Simulation summary

HISS run on rhombohedral Bi1 K1 Se2 (R-3m), structure from r2SCAN with the rVV10 vdW correction finished: calculated E_gap = 1.97 eV; vs lab value: band gap = 1.09 eV (powder, diffuse reflectance)
B3LYP run on chalcopyrite-type ZnGeP₂, structure relaxed at the r²SCAN level finished: calculated E_gap = 2.39 eV; vs lab value: band gap = 2.0 eV (single crystal, absorption edge and electroreflectance)
r2SCAN0 run on spinel CdCr2S4 (Fd-3m), on the r2SCAN structure finished: calculated E_gap = 3.01 eV; vs lab value: optical gap = 1.6 eV (spinel, 298 K)
r2SCAN run on monoclinic O5 Sb2 (C2/c) finished: calculated E_gap = 1.36 eV; vs lab value: O5 Sb2 (phase not stated): band gap = 3.0 eV (anodic passive film on the metal)
HSE06 run on orthorhombic Ga1 S9 Sb1 Sm4 (Aea2), structure relaxed at the r²SCAN level (remark: 4f levels left out) finished: calculated E_gap = 3.08 eV; vs lab value: band gap = 2.23 eV (orthorhombic)
DD-RSH-CAM with spin-orbit coupling run on wulfenite (PbMoO₄), structure relaxed at the r²SCAN level finished: calculated E_gap = 4.37 eV
PBE run on monoclinic As1 K3 S11 Ta2 (Cc) finished: calculated E_gap = 1.85 eV; vs lab value: optical gap = 2.21 eV (powder, electronic absorption spectroscopy)
RPBE run on LiBH4 (Pnma) (remark: it relaxed far from the starting structure) finished: calculated E_gap = 6.75 eV
HSE06 with spin-orbit coupling run on SrTa2O6 (Pnma), on the r2SCAN structure finished: calculated E_gap = 4.84 eV; vs lab value: band gap = 4.4 eV (orthorhombic)
HISS run on chalcopyrite MgSiP₂ (I-42d), structure relaxed at the r²SCAN level finished: calculated E_gap = 2.30 eV; vs lab value: band gap = 2.34 eV (chalcopyrite, UV-vis-NIR transmittance)
HSE06+D3 run on LaPO4 (P21/c) finished: calculated E_gap = 7.64 eV; vs lab value: band gap = 8.7 eV
PBEsol-1/2 run on monoclinic I1 O7 Sb5 (P2₁/c), structure from r2SCAN with the rVV10 vdW correction finished: calculated E_gap = 4.13 eV; vs lab value: optical gap = 3.3 eV (2MC, single crystal, 298 K, optical absorption edge)
evGW0 run on triclinic TlSbS₂, structure from r2SCAN with the rVV10 vdW correction finished: calculated E_gap = 2.25 eV; vs lab value: band gap = 1.56 eV (300 K, indirect, reflectivity)
HSEsol run on cubic CrN finished: calculated E_gap = 1.33 eV
LDA run on monoclinic Cu2 S3 Sn1 (Cc) finished: calculated E_gap = 0.00 eV
PBEsol run on orthorhombic Br1 S1 Sb1 (Pnma) finished: calculated E_gap = 1.59 eV; vs lab value: band gap = 2.22 eV